Crystal & Symmetry & System & Functional & Remark & Result & experimental value \\
\hline
HfPt₃S₈ & C2/m & 2D form, 1 layer & HSE06+D3 & - & computed smallest direct gap 2.055 eV & - \\
Mn₆N & C2/m & neutral Mn-on-N antisite, 28-atom cell, Mn-rich & HSE & doubtful: it includes the strain energy of another functional's geometry & defect formation energy 16.45 eV & - \\
BaMo₂O₆ & P-31m & - & SOGGA & - & net moment 0.21 μB per atom & - \\
K2PbSeTe & P-1 & - & HSE & - & lattice constant a 9.460 Å; lattice constant b 4.577 Å; lattice constant c 9.918 Å & - \\
Ca₂Au₂Al & C2/c & (1 0 0)-oriented surface, 14.8 Å film & PET-OMat-S (machine-learned potential) & - & surface energy 0.59 J/m² & - \\
AuAl & Pnma & (0 1 0)-oriented surface, 8.8 Å film & LDA+SOC & doubtful & density of states within about 0.2 eV of the Fermi level 0.240 states/eV per atom & - \\
CsH₂I & Pmmn & - & PBEsol+D3(BJ) & - & volume 27.5 Å³ per atom & - \\
Sc4RhPd2Ga & R-3m & In substituting for Ga, 1 in 4 & HSE & - & density of states within about 0.4 eV of the Fermi level 0.428 states/eV per atom & - \\
Mg₂Ge₂PAs₃ & C2 & Si substitutional on Ge, 1 in 8 & HSE & - & computed widest gap near the Fermi level 1.881 eV; computed gap between filled and empty levels 1.881 eV & - \\
strontium trisulfide & Aea2 & (1 0 0)-oriented surface, 16.9 Å film & optB88-vdW & - & surface energy 0.49 J/m² & - \\
Ge2Si5C & P3m1 & - & r²SCAN & - & density of states within about 0.4 eV of the Fermi level 0.064 states/eV per atom & - \\
strontium pyroantimonate weberite & - & neutral O vacancy defect (site 1 of 3), 44-atom cell, from the pure elements & vdW-DF-C09 & doubtful: it includes the strain energy of another functional's geometry & defect formation energy 3.67 eV & - \\
In5P2AsSb2 & Imm2 & (100) surface, 4.4 Å film & SG4 & - & electron affinity 3.51 eV & - \\
NaCa₃Bi₂H & Immm & (1 0 0)-oriented surface, 11.5 Å film & vdW-DF-cx & - & work function 3.42 eV & - \\
Hf₄IrAu & P4/mmm & (1 1 0)-oriented surface, 4.6 Å film & DFT-LDA & - & work function 3.72 eV & - \\
Au₂Cu₃Al₂ & C2/m & (0 0 1)-oriented surface, 18.9 Å film & GGA-PBEsol & - & density of states within about 0.2 eV of the Fermi level 0.325 states/eV per atom & - \\
Ba₂Sr₂Ca₃ & P-1 & (0 1 0)-oriented surface, 17.0 Å film & SOGGA & - & computed band gap 0.00 eV & - \\
RhPt₃Sb₈ & R-3 & - & PET-OMat-S (machine-learned potential) & without LO-TO splitting & top optical phonon 207 cm⁻¹ & - \\
Ca₂GeS₄ & Fddd & (0 0 1)-oriented surface, 3.8 Å film & GGA-PBEsol & - & computed band gap 2.25 eV & - \\
Ti₄TaN₄ & I4/m & (1 0 0)-oriented surface, 10.0 Å film & WC & - & density of states within about 0.2 eV of the Fermi level 0.531 states/eV per atom & - \\
InAlBP₃ & P3m1 & As substitutional on P (next to 1 B), 1 in 27 & r²SCAN & - & lattice constant a 3.756 Å; lattice constant c 9.475 Å; mean distance from the doped site to its nearest neighbour 2.058 Å; change in volume per atom 0.460 % & - \\
Hf5Mn4Ga & P4/mmm & (110) surface, 6.7 Å film & HSE & - & density of states within about 0.2 eV of the Fermi level 0.577 states/eV per atom; spin polarisation near the Fermi level -25.70 %; largest spin moment on one atom 3.952 μB & - \\
CdZnSSe & P-4m2 & Te substitutional on S, 1 in 8 & DD-RSH-CAM & - & computed widest gap near the Fermi level 2.234 eV; computed gap between filled and empty levels 2.234 eV & Cd0.5Zn0.5S0.5Se0.5 (wurtzite, P63mc): band gap 2.43 eV (film, 300 K, optical transmission) \\
WCo₃Ni₄ & I4/mmm & Mn substitutional on Co (next to 4 Co and 8 Ni), 1 in 12 & vdW-DF2 & - & density of states within about 0.4 eV of the Fermi level 1.131 states/eV per atom; spin polarisation near the Fermi level -26.01 %; net spin moment of the cell 17.75 μB; largest spin moment on one atom 3.070 μB & - \\